Calculated properties

According to DFT (PBEsol), Ni2Ag3Al3 (P4mm) has a formation energy of -0.11 eV per atom.
At the optB88-vdW level, K2HgBiF6 (Fm-3m) (on the lattice of Rb2HgBiF6) shows a density of states at the Fermi level of 0.331 states/eV per atom.
At the DFT (PBE) level, PbAl2HfO6 (R32) shows a volume of 10.8 Å³ per atom.
According to DFT (PBE), Ni (Fm-3m) has a density of states within about 0.2 eV of the Fermi level of 1.612 states/eV per atom, a mean Fermi velocity of 2.930 10⁵ m/s, a spin polarisation near the Fermi level of -79.36 % and a largest spin moment on one atom of 0.676 μB. In the lab, it shows an ordered moment of 0.6 μB (for Ni, reduced to saturation at 0 K).
At the r2SCAN+D3(BJ) level, ZrReS2Te2 (P-6m2) shows a volume of 22.9 Å³ per atom.
At the r2SCAN meta-GGA level, Li3Ag3Sn2 (Pmm2) (-2% biaxial strain in the (001) plane) shows a volume of 17.6 Å³ per atom.
According to DFT (PBE), WVS4 (P-6m2) ([1-100] axis strained uniaxially by +1%) has a magnetic moment of 0.13 μB per atom.
At the DFT-LDA level, CuAu-ordered GaAlAs2 (P-4m2) shows a calculated band gap of 1.02 eV.